Calculated properties

WTaO4(100) surface (space group Pmn21, #31), 8.3 Å slab
functional: HSE12s+SOC
work function: 3.3 eV

Sn3Sc5 (space group P63/mcm, #193), Ge incorporated on the Sn sublattice (Ge_Sn), 1-in-12 replacement
functional: DFT-HSE06
remark: doubtful: it includes the strain energy of another functional's geometry
substitution energy: -0.3 eV

Pt3Au2, (0001) film, about 12 Å thick ({111} on the underlying cubic axes), with Cu for the outermost Pt
functional: PBEsol+SOC
density of states within about 0.2 eV of the Fermi level: 0.390 states/eV per atom

Hf2Ni3Cu4 (space group C2/m)
functional: DFT-PBEsol
formation energy: -0.3 eV per atom

RhIr2 (space group P4/mmm, #123)
functional: DFT-r2SCAN
lattice constant a: 2.707 Å
lattice constant c: 11.49 Å
density: 19.21 g/cm³
mean distance to the nearest neighbour: 2.702 Å
shortest distance between two atoms: 2.699 Å

Al4ZnAg3Ba2 (space group P-4m2, #115), neutral antisite Zn on the Al sublattice (Zn_Al) (site 2 of 3), 40 atoms per supercell, pure elements as reference
functional: DFT-HSE06
remark: doubtful: it includes the strain energy of another functional's geometry
formation energy: 0.1 eV

Zn4CdSe3Te2 (space group Imm2, #44)
functional: Stillinger-Weber (force field)
shear modulus (Hill average): 28.81 GPa
Young's modulus (Hill average): 75.52 GPa
Poisson's ratio (Hill average): 0.311
longitudinal speed of sound in a polycrystal: 4.350 km/s
transverse speed of sound in a polycrystal: 2.280 km/s
elastic Debye temperature: 256.5 K

GaAgBr2I2 (space group P1, #1), neutral He interstitial (He_i), 30-atom host supercell
functional: DFT-r2SCAN
computed widest gap near the Fermi level: 3.016 eV
computed gap between filled and empty levels: 3.016 eV

Au3Ca2Sr (space group P4/mmm, #123)
functional: PET-MAD-S 1.6 (machine-learned potential)
remark: without LO-TO splitting
highest zone-center phonon frequency: 202 cm⁻¹

Zr3Si3N8 (space group R3, #146), Ge incorporated on the N sublattice (Ge_N) (next to 3 Zr), 1-in-16 replacement
functional: DFT (LDA)
net spin moment of the cell: 0.964 μB
largest spin moment on one atom: 0.112 μB

AgIBr2 (space group C2/m, #12)
functional: DFT (LDA)
remark: doubtful: the gap is so narrow that the bands may be inverted
mean electron effective mass: 0.40 electron masses

WMoCuYO8 (space group P1, #1)
functional: evGW0@r²SCAN
computed band gap: 1.9 eV

NbTaHfN3 (space group P3m1, #156), neutral O interstitial (O_i), 48-atom host supercell
functional: DFT-HSE06
density of states within about 0.4 eV of the Fermi level: 0.214 states/eV per atom

CsCl-type MgPd
functional: DFT-r2SCAN
volume: 16 Å³ per atom
experiment: volume = 15.78 Å³/atom (diffraction)

Ga2Na2GeSe6 (space group Fdd2, #43), neutral antisite Se on the Ge sublattice (Se_Ge), 44-atom host supercell
functional: DD-RSH-CAM
computed widest gap near the Fermi level: 2.636 eV
computed gap between filled and empty levels: 2.636 eV

Al3Cu2PdZr3 (space group P31m, #157), neutral antisite Zr on the Al sublattice (Zr_Al), 27-atom host supercell
functional: OFR2
density of states within about 0.4 eV of the Fermi level: 0.611 states/eV per atom